Calculated properties

Q: What does DFT (PBEsol) give for AlB2-type B2Ta (No. 191)?
A: The atomic volume is 9.0 Å3/atom.
In the lab, it shows a volume of 8.90 Å³/atom (diffraction).

Task: estimate the HSE06+D3(BJ) result for C4H20B4I2N2O6 (No. 2) (at 3 GPa).
Answer: atomic volume 8.8 Å3/atom

Task: estimate the r2SCAN meta-GGA result for AlMg2Ni (No. 194) (-0.75% uniaxial strain along [1-100]).
Answer: atomic volume 16.6 Å3/atom

Q: What does r2SCAN meta-GGA give for Al8MoTi3 (No. 8)?
A: The atomic volume is 15.5 Å3/atom.

Task: estimate the optPBE-vdW result for C18H19Br2FeN6O3S2 (No. 9) (remark: doubtful).
Answer: atomic volume 11.5 Å3/atom

Q: What does MS2 give for rock-salt YN (Fm-3m) (+1.5% uniaxial strain along [001])?
A: The atomic volume is 14.7 Å3/atom.
Experiment gives unstrained YN (Fm-3m) a volume of 14.50 Å³/atom (diffraction).

Task: estimate the AM05 result for Rh7Al (Fm-3m).
Answer: atomic volume 13.4 Å3/atom

Task: estimate the r2SCAN meta-GGA result for Ge6S2Se3SnTe2 (No. 44) (at 4 GPa).
Answer: atomic volume 22.6 Å3/atom